Simulation summary

PBEsol gives W3MoO12 (space group Pmm2) ((001) plane strained biaxially by +0.8%) a calculated VBM–CBM gap of 0.3 eV.
GFN1-xTB (tight binding) predicts that AlGa3O6 (space group Cm) ((010) plane strained biaxially by -1%) has a mean atomic volume of 11 A^3/atom.
PBEsol gives Pb2BiNbO6 (space group P4/mmm) (at 2 GPa) an electronic DOS in a window of about ±0.2 eV centered on the Fermi energy of 0.220 states/eV per atom.
HSE06@PBE gives orthorhombic GeS (space group Pnma) a calculated smallest direct gap of 1.811 eV. Experimentally, it has a smallest direct gap of 1.7 eV (single crystal, 20 K, photoreflectance).